## rhombohedral Mn7Cl12 [R-3m]
r²SCAN+U+rVV10 results
energy of formation: -1.50 eV per atom

## cubic K2PtBr6 [Fm-3m], start: r²SCAN
G0W0 from r²SCAN results
least direct gap by G0W0 from r2SCAN: 3.07 eV
excess of the least direct gap over the band gap by G0W0 from r2SCAN: 0.02 eV

## triclinic NaHg2TiF6 [P-1]
r²SCAN+U results
calculated least direct gap: 1.49 eV

## tetragonal NaCuSe [P4/nmm]
r²SCANh results
volume: 18.7 Å³ per atom
experimental value: volume 19.11 Å³/atom (diffraction)